[GGA-PBEsol] InAl2P3 (P3m1): mh* (harmonic average over directions) = 0.298 m_0
[EAM (force field)] iron (Fm-3m): atomic volume = 12 Å³/atom; vs experimental value: Fe (Im-3m): volume 11.70 Å³/atom (8 K, diffraction)
[MS2] cubic mercuric fluoride: atomic volume = 14 Å³/atom; vs experimental value: volume 14.17 Å³/atom (diffraction)
[PET-OMAD-S (machine-learned potential)] CaMg2Bi2 (P-3m1): G_Hill = 23.87 GPa, polycrystalline Young's modulus (Hill) = 58.47 GPa, elastic stiffness constant C11 = 68.32 GPa, elastic stiffness constant C12 = 22.66 GPa, elastic stiffness constant C13 = 19.00 GPa, elastic stiffness constant C33 = 61.60 GPa
[r²SCAN] titanium (Fm-3m), 8 GPa: theoretical band gap Eg = 0.0 eV; vs experimental value: Ti (P63/mmc) at ambient pressure: band gap 0 eV (a metal, no gap)
[r²SCAN] Hf2Ge (I4/mcm), +2.4% (001) biaxial strain, out-of-plane dimension fixed (remark: doubtful: the k-mesh, or the interpolation on it, may be too coarse): electronic DOS in a window of about ±0.2 eV centered on the Fermi energy = 0.299 states/eV per atom
[HSE06@PBE] CsAu (Pm-3m), +0.8% biaxial strain in the (110) plane: theoretical band gap Eg = 1.0 eV; vs experimental value: unstrained CsAu (Pm-3m): band gap 2.5 eV
[RPBE] GaAlN2 (P3m1), -1.2% isotropic strain within the (0001) plane: atomic volume = 11 Å³/atom
[r²SCAN] TiAlN2 (P4/nmm): mass density = 4.777 g/cm3, mean nearest-neighbor separation = 2.021 Å, unit-cell parameter a = 2.920 Å, c lattice constant = 8.388 Å, avg. NN distance at the Ti site (6 neighbors) = 2.108 Å
[GGA-PBE] InGaAlP3 (P3m1): electron band mass = 0.13 m_0
[GGA-PBEsol] NbSiC (P4/nmm): atomic volume = 12 Å³/atom
[GGA-PBEsol] Ti3VCN3 (P4mm) (remark: without LO-TO splitting): ω_max(Γ) = 657 1/cm
[r²SCAN] B2 PdCu, +2.4% isotropic strain within the (001) plane: atomic volume = 13 Å³/atom; vs experimental value: unstrained PdCu (Pm-3m): volume 13.34 Å³/atom (diffraction)
[PBE+D4] magnesite (MgCO3) (R-3c): mh* (harmonic average over directions) = 3.477 m_0
[GGA-PBEsol] Li2CuPb (F-43m): E_f = -0.2 eV per atom
[r²SCAN] InAlP2 (P3m1): atomic volume = 23 Å³/atom